In3Ga3PAs5 in Pmm2, +1.5% uniaxial strain along [001], other dimensions held
functional: DFT (r2SCAN)
ΔE vs. the undeformed cell: 1.689 meV per atom
axial stress under uniaxial loading (tensile positive): 1.516 GPa

GaAl$_5$As$_6$ in Cm, +2% uniaxial strain along [100], other dimensions held
functional: DFT (LDA)
computed minimum direct band gap: 0.949 eV

CeCdCuO$_4$ in I4mm, +1.5% uniaxial strain along [110]
functional: DFT-PBEsol
volume: 12.4 Å³ per atom

MgIn$_2$GeO$_6$ in P-6m2
functional: DFT-PBE
volume: 12.3 Å³ per atom

GeSi11 in Cm
functional: GW (G0W0 from PBEsol)
computed minimum direct band gap: 1.075 eV

ZrHf3O8 in P-4m2
functional: PET-MAD-S 1.6 (machine-learned potential)
volume: 14.1 Å³ per atom

Ge$_5$Si$_{11}$ in Pm, -1% biaxial strain in the (001) plane
functional: DFT-PBE
computed minimum direct band gap: 0.477 eV

LaPdSn in F-43m
functional: MACE-MPA-0 (machine-learned potential)
wavenumber of the lowest-lying optical phonon at the Brillouin zone centre (negative if imaginary): -42.45 cm-1

GaAl$_3$As$_3$P in R3m
functional: DFT-PBEsol
transverse sound velocity v$_t$ of the polycrystalline aggregate: 3.325 km s⁻¹
Debye temperature derived from elastic moduli: 391.6 K

Cd$_2$SeTe in P3m1, -3% biaxial strain in the (0001) plane
functional: bond-order (force field)
volume: 29.6 Å³ per atom

Co$_2$AgCu in R3m, +1% biaxial strain in the (0001) plane
functional: EAM (force field)
volume: 13.3 Å³ per atom

Mg$_2$HgZnO$_4$ in Amm2
functional: MACE-MPA-0 (machine-learned potential)
remark: without LO-TO splitting
ω$_{max}$(Γ): 555 cm-1

RbKSn2O3 in R-3m, +1% biaxial strain in the (0001) plane, other dimensions held
functional: DFT-PBEsol
wavenumber of the lowest-lying optical phonon at the Brillouin zone centre (negative if imaginary): -37.27 cm-1

Ni$_2$Si$_5$ in P4/mmm
functional: MACE-MPA-0 (machine-learned potential)
formation energy from the elements: -0.13 eV/atom

Sc$_2$GaAlO$_6$ in R3
functional: DFT (r2SCAN)
volume: 10.4 Å³ per atom

Cd$_2$AsCl in P3m1, -2.4% biaxial strain in the (0001) plane
functional: DFT (r2SCAN)
computed electronic band gap: 0.00 eV

YScInN$_3$ in P3m1
functional: DFT-PBE
remark: doubtful
directional harmonic mean hole mass ⟨1/m$_h$*⟩⁻¹: 0.424 mₑ

Ba$_2$Hf$_2$O$_5$S in I4/mmm, -2.25% uniaxial strain along [110]
functional: DFT-PBE
computed electronic band gap: 2.05 eV

PdFe$_2$Co in P3m1
functional: MACE-MPA-0 (machine-learned potential)
G$_{VRH}$: 42.61 GPa
Young's modulus E in the Hill approximation: 117.5 GPa
elastic modulus C$_{11}$: 231.0 GPa
elastic modulus C$_{12}$: 156.9 GPa
elastic modulus C$_{13}$: 102.7 GPa
elastic modulus C$_{33}$: 265.9 GPa

Ti$_8$Mo$_4$CN$_3$ in P-3m1, at 16 GPa
functional: DFT-PBEsol
volume: 12.0 Å³ per atom

KCu4As2 in R-3m
functional: PW91
volume: 18.3 Å³ per atom

BaMg$_2$P$_2$ in P-3m1, +2.4% biaxial strain in the (10-10) plane
functional: PBE+D3(BJ)
ΔE vs. the undeformed cell: 9.433 meV per atom
average in-plane normal stress (+ tensile, − compressive): 2.580 GPa

NaScBi2As2 in Pmm2
functional: DFT (r2SCAN)
volume: 25.8 Å³ per atom

EuIn$_2$As$_2$ in P6$_3$/mmc, +1% uniaxial strain along [1-100]
functional: DFT-PBEsol
average Poisson strain: -0.297 %

Hf$_3$ZrSe$_8$, two-dimensional crystal, +1.5% biaxial strain in its plane
functional: RPBE+SOC
conduction band minimum below the vacuum level: 4.88 eV

Sr2HfRuO6 in No. 87
functional: hybrid DFT (HSE06)
highest spin magnetic moment among all atomic sites: 1.168 Bohr magnetons

WTiV$_2$O$_8$ in P2/m, -3% uniaxial strain along [001]
functional: MACE-MPA-0 (machine-learned potential)
volume: 11.0 Å³ per atom

cubic SrTiO$_3$
functional: PET-MAD-S 1.6 (machine-learned potential)
compression modulus: 176 GPa
experiment: bulk modulus = 174.2 GPa (cubic perovskite, calculated from measured elastic constants)

HfMo2SnO8 in P-4m2
functional: DFT-PBE
net magnetization: 0.33 μB per atom

Pb$_2$SeS in P4mm
functional: rev-vdW-DF2
formation energy from the elements: -0.60 eV/atom

CoPt$_3$Si$_4$ in Pm
functional: DFT (LDA)
remark: doubtful: it includes the strain energy of another functional's geometry
formation energy from the elements: -0.74 eV/atom

rutile SnO$_2$, +1.2% biaxial strain in the (110) plane
functional: GW (G0W0 from PBE)
computed minimum direct band gap: 1.982 eV
experiment: unstrained SnO2 (rutile, P42/mnm): band gap = 3.8 eV (powder, UV-vis-NIR diffuse reflectance)